Li2H4O2BrI in Pmm2 (-1% uniaxial strain along [001]) was studied in evGW@r²SCAN, where its calculated band gap equals 7.27 eV.

BaAu$_{3}$Ga$_{2}$ in P6/mmm was studied in DFT-LDA, where its calculated band gap equals 0.00 eV.

Within M08-SO, ZnHgSe$_{2}$ in Cm is found to have a calculated band gap of 2.33 eV.

Within HSE06 hybrid DFT, Pb$_{2}$Ge$_{3}$S$_{2}$Se$_{3}$ in R3m (pressure: 0.5 GPa) is found to have a calculated band gap of 0.66 eV.

Within DFT (PBEsol), Ta$_{4}$CN$_{3}$ in Pmm2 is found to have a calculated band gap of 0.00 eV.

Within r2SCAN meta-GGA, Sr2H3Br in P-3m1 is found to have a calculated band gap of 2.62 eV.

Within LDA (VWN), tetragonal perovskite KNbO$_{3}$ (-2% axial strain in the [001] direction) is found to have a calculated band gap of 1.51 eV.

Within HISS, Ga$_{3}$AlSeS$_{5}$ in Cm is found to have a calculated band gap of 2.45 eV.

Within HSE06 hybrid DFT, Ti$_{2}$SnN in P6$_{3}$/mmc is found to have a calculated band gap of 0.00 eV.

Mg$_{2}$CdZnO$_{4}$ in I-42m ((001)-plane biaxial strain: +2.4%) was studied in WC, where its calculated band gap equals 1.36 eV.

Within HSE06 hybrid DFT, ZnCo3Al2 in P4/mmm (on the lattice of MgCo3Al2) is found to have a calculated band gap of 0.00 eV.

La$_{2}$Al$_{2}$Se in C2/m was studied in HISS, where its calculated band gap equals 0.00 eV.

Pt$_{5}$Ag$_{3}$ in Cmmm was studied in AM05, where its calculated band gap equals 0.00 eV.

Experiment gives CsI (Pm-3m) at ambient pressure a band gap of 6.4 eV. CsCl-type CsI in Pm-3m (pressure: 1 GPa) was studied in HSE06 hybrid DFT, where its calculated band gap equals 5.02 eV.

Within HSE06 hybrid DFT, YAP (YAlO$_{3}$) is found to have a calculated band gap of 7.38 eV.

CdCN$_{2}$ in R-3m was studied in HSE06 hybrid DFT, where its calculated band gap equals 3.63 eV.

Within B1WC, Li2AgAuSnS4 in I222 is found to have a calculated band gap of 1.85 eV.

Cs$_{2}$P$_{2}$S$_{5}$O in Imm2 was studied in B1WC, where its calculated band gap equals 3.80 eV.

ZrTiSe$_{2}$Te$_{2}$ in P3m1 (uniaxial ε_[11-20] = +1%, ε$_{⊥}$ = 0) was studied in HSE06+D3(BJ), where its calculated band gap equals 0.00 eV.

Ag$_{2}$HPS$_{4}$ in P1 was studied in DFT (PBEsol), where its calculated band gap equals 1.74 eV.

Within HSE12s+SOC, Nb$_{4}$TiCN$_{4}$ in P-6m2 is found to have a calculated band gap of 0.00 eV.

Experiment gives SrZnO2 (Pnma) a band gap of 3.95 eV (nanostructure, optical absorption edge). Within HISS, SrZnO$_{2}$ in Cmcm is found to have a calculated band gap of 4.76 eV.

Within r2SCAN meta-GGA, BaCa8As2P4 in P1 is found to have a calculated band gap of 1.82 eV.

Within GW (G0W0 from HSE06), In$_{6}$ZnGeN$_{8}$ in P-42m (in the Sc$_{6}$ZnGeN$_{8}$ lattice) is found to have a calculated band gap of 0.77 eV.